Formula	Symmetry	Theory	Average volume per atom [Å³ per atom]	experiment
Nd2O2Te	I4/mmm	r²SCAN	21.4	volume = 20.75 Å³/atom (diffraction)
cubic Ca3BiI3	Pm-3m	r2SCAN+rVV10	36.8	-
Ba2Zn(BO3)2	C2/m	r²SCAN	12.6	Ba2Zn(BO3)2 (Pca21): volume = 15.12 Å³/atom (diffraction)
orthorhombic LiSbO3	Pnna	r2SCAN+rVV10	10.7	volume = 10.78 Å³/atom (diffraction)
rhombohedral Pb4PtIr3O14	R-3m	r²SCAN	12.4	-
orthorhombic Ba8Zr3Sb4O24	Cmmm	r²SCAN	14.7	-
CsBe2ScAl6V2O18	R-3m	r²SCAN	11.8	-
trigonal Ba2CaO3	P-3m1	r²SCAN	18.6	-
tetragonal Hf3TeSe	I4mm	r2SCAN+rVV10	22.6	-
pyrochlore Lu2Ge2O7	Fd-3m	HSE06	10.8	Lu2Ge2O7 (P41212): volume = 12.43 Å³/atom (diffraction)
Li2WSiN4	I-42m	r2SCAN+rVV10	10.8	-
Ag2Ta4O11	R-3c	HSE06	12.1	-
Sc4Pt5	P4/m	r²SCAN	18.2	-
tetragonal Ca3SiO5	I4/m	r²SCAN	12.3	Ca3SiO5 (Cm): volume = 13.36 Å³/atom (diffraction)
trigonal KTi2O3	P-3m1	PBEsol	11.2	-
CuHgBe5AlTe8	P-42m	r²SCAN	25.2	-